Simulation summary

| Crystal | Space group | Case | Functional | V/N [Å^3/atom] | expt. |
|---|---|---|---|---|---|
| copper molybdenum oxide (Cu3Mo4O12) | Im-3 | - | DFT-PBEsol | 10.7 | - |
| strontium nickel rhodium oxide (Sr2NiRhO6) | P21/c | - | r²SCAN+U | 12.0 | - |
| Li3Fe(O2)3 | R-3 | - | r²SCAN+U | 10.3 | - |
| Fe6Ge2P | P-62m | - | DFT-PBE | 12.1 | - |
| Na2CrF4 | P21/c | - | DFT-r2SCAN | 12.6 | volume 12.92 Å³/atom (diffraction) |
| Sr2Sn(OH)8 | P21/c | - | r²SCAN+rVV10 | 9.6 | volume 9.86 Å³/atom (diffraction) |
| calcium chloride | R-3m | - | r²SCAN+rVV10 | 27.3 | CaCl2 (Pnnm): volume 28.09 Å³/atom (diffraction) |
| Hf3Mo2Ga4 | P63/mcm | - | DFT-r2SCAN | 16.9 | - |
| potassium iron molybdenum oxide (KFeMo2O8) | P-3m1 | - | r²SCAN+U | 16.5 | - |
| Y-Pd compound Y4Pd3 | I-43d | - | DFT-r2SCAN | 24.1 | - |
| Cs3Ba2As2I | P4/nmm | - | DFT-PBE | 51.0 | - |
| Ti-Ru-Al compound Ti2RuAl | Fm-3m | - | DFT-r2SCAN | 15.1 | - |
| Ac-In compound AcIn3 | P63/mmc | - | DFT-r2SCAN | 29.2 | - |
| dichromium carbide | Pnnm | - | DFT-PBE | 9.8 | - |
| ZrW8Al | R3m | - | DFT-PBE | 16.5 | - |
| zinc aluminum selenide | I-42m | - | DFT-HSE06 | 24.2 | ZnAl2Se4 (I-4): volume 23.58 Å³/atom (diffraction) |
| ruthenium silicide (Ru2Si) | Pnma | - | DFT-r2SCAN | 13.0 | - |
| LaHSe | P-6m2 | - | DFT-r2SCAN | 20.0 | - |
| La-Co-Ni compound LaCoNi4 | P6/mmm | - | DFT-r2SCAN | 14.0 | - |
| MgBe2Se3 | Cmc21 | - | DFT-r2SCAN | 19.9 | - |
| half-Heusler LiGaSn | - | - | DFT-r2SCAN | 21.7 | - |
| beta-magnesium hydride | Pa-3 | - | DFT-HSE06 | 9.1 | MgH2 (P42/mnm): volume 10.27 Å³/atom (diffraction) |
| Be4OF6 | R3 | - | r²SCAN+rVV10 | 9.0 | - |
| lithium strontium tin selenide (Li2SrSnSe4) | I-42m | - | HSEsol | 24.7 | - |
| sodium strontium antimonide (NaSrSb) | Pnma | - | DFT-r2SCAN | 32.0 | - |
| Co-Ru-Ga compound Co3Ru6Ga7 | P4/mmm | - | DFT-PBE | 13.3 | - |
| rhenium ruthenium phosphide (ReRuP) | P-62m | - | DFT-r2SCAN | 13.2 | - |
| Y3Pd2 | R-3 | - | DFT-r2SCAN | 24.5 | - |
| Ag5Re3O12 | P1 | no spin | DFT-r2SCAN | 18.8 | - |
| beryllium palladium fluoride (BePdF6) | P1 | - | DFT-r2SCAN | 11.5 | - |
| Os2Al3 | I4/mmm | - | DFT-PBE | 13.9 | - |
| potassium hexaiodoplatinate | P4/mnc | - | r²SCAN+rVV10 | 37.0 | volume 37.90 Å³/atom (diffraction) |